compound	space group	system	method	remark	result	experimental value
α-GeTe	R3m	at 1 GPa	SCAN	-	calculated E$_g$ (direct) 0.438 eV	-
trigonal Sn$_2$CaSb$_2$	P-3m1, trigonal	fixed CaZn$_2$Sb$_2$ cell	rev-vdW-DF2	-	near-Fermi-level density of states (DOS, window half-width ≈ 0.2 eV) 0.487 states/eV per atom	-
Nb$_2$SC MAX phase	P6$_3$/mmc, hexagonal	-	GGA-PBEsol	-	volume per atom 13.4 Å³/atom	-
β-Li$_3$Sb	-	-	GGA-PBEsol	-	lowest optical phonon frequency at Γ (imaginary shown as negative) 179.0 1/cm	-
NiAs-type SnPt	-	-	DFT-LDA	-	near-Fermi-level density of states (DOS, window half-width ≈ 0.2 eV) 0.364 states/eV per atom; mean Fermi velocity ⟨v$_F$⟩ 9.855 10⁵ m/s	-
tetragonal ordered Ga$_{0.5}$Al$_{0.5}$As	P-4m2, tetragonal	-	GGA-PBEsol	-	volume per atom 22.8 Å³/atom	-
SrMg2N2	P-3m1	+1.6% biaxial strain in the (0001) plane	GGA-PBEsol	-	hole effective mass (harmonic mean over directions) 0.413 m_e; Hill shear modulus 70.91 GPa; Young's modulus E in the Hill approximation 168.3 GPa; elastic stiffness constant C$_{11}$ 178.1 GPa; elastic stiffness constant C$_{12}$ 39.67 GPa	-
trigonal AlBaSiH	P3m1, trigonal	-2.4% [0001] uniaxial strain	PET-MAD-S 1.6 (machine-learned potential)	-	volume per atom 20.8 Å³/atom	-
L12 Al$_3$Lu	Pm-3m, cubic	-	GGA-PBEsol	-	near-Fermi-level density of states (DOS, window half-width ≈ 0.2 eV) 0.325 states/eV per atom; mean Fermi velocity ⟨v$_F$⟩ 7.368 10⁵ m/s; ħω_p (directional average) 6.095 eV; bulk resistivity × MFP, directional mean 12.52 10⁻¹⁶ Ω m²	-
rhombohedral Al$_6$Cu	R-3, rhombohedral	-	GGA-PBEsol	-	electron-phonon resistivity at 300 K 5.6 μΩ-cm	-
L10 IrNb	-	-	GGA-PBEsol	-	θ$_D$ from the mean sound velocity 365.9 K	-
trigonal Al$_2$Ru$_3$Ti	P-3m1, trigonal	-	PET-OMAD-S (machine-learned potential)	-	Hill shear modulus 93.28 GPa; Young's modulus E in the Hill approximation 242.6 GPa; elastic stiffness constant C$_{11}$ 331.7 GPa; elastic stiffness constant C$_{12}$ 138.1 GPa; elastic stiffness constant C$_{13}$ 136.7 GPa; elastic stiffness constant C$_{33}$ 335.5 GPa	-
AlBN2	Pm	-	rev-vdW-DF2	-	shortest B–neighbor distance in the first coordination shell 1.377 Å; d$_{max}$ from B to its first coordination shell 1.377 Å	-
tetragonal AlGa$_2$Sb$_3$	I-4m2, tetragonal	-	GGA-PBE	-	volume per atom 30.0 Å³/atom	-
InP	-	-2% [111] uniaxial strain	GGA-PBEsol	-	compression modulus 70 GPa	unstrained InP (cubic, F-43m): bulk modulus 71 GPa
β-Sn	-	+2.4% (001) biaxial strain	PBE+D3(BJ)	-	volume per atom 27.9 Å³/atom	unstrained Sn (I41/amd): volume 27.06 Å³/atom (298 K, diffraction)
sinoite (Si$_2$N$_2$O)	-	pressurized to 3 GPa	GGA-PBEsol	without LO-TO splitting	highest-frequency Γ mode without LO–TO splitting 1067 1/cm	-
γ-CuI	F-43m, cubic	-	GGA-PBEsol	-	polycrystalline longitudinal sound velocity 3.441 km s⁻¹; transverse acoustic velocity v$_T$ in polycrystalline form 1.658 km s⁻¹; θ$_D$ from the mean sound velocity 186.8 K	longitudinal speed of sound 2.797 km/s (zincblende, single crystal, 300 K, Hill average of single-crystal constants, ultrasonic pulse), Debye temperature 181 K (zincblende)
Pd	Fm-3m	+0.75% biaxial strain in the (001) plane	GGA-PBEsol	-	electron-phonon resistivity at 300 K 8.4 μΩ-cm	unstrained Pd (Fm-3m): resistivity 10.54 μΩ cm (293 K)
cubic AlSc$_3$C	Pm-3m, cubic	fixed Ti$_3$AlC cell	optB88-vdW	doubtful	near-Fermi-level density of states (DOS, window half-width ≈ 0.2 eV) 0.214 states/eV per atom	-
cubic AlN	F-43m, cubic	-	GGA-PBE	-	electron effective mass 0.36 m_e	-
cubic AuCs	Pm-3m, cubic	-0.5% (001) biaxial strain	PET-OMat-S (machine-learned potential)	-	ΔE vs. the undeformed cell 0.140 meV per atom; half-trace of the in-plane stress tensor (compression negative) -0.109 GPa	-
orthorhombic Al$_3$P$_2$As	Imm2, orthorhombic	-	DFT-LDA	doubtful	electron effective mass 0.31 m_e	-
cubic Na$_2$O	Fm-3m, cubic	pressurized to 5 GPa	PBE+D3	-	volume per atom 12.8 Å³/atom	Na2O (Fm-3m) at ambient pressure: volume 14.25 Å³/atom (diffraction)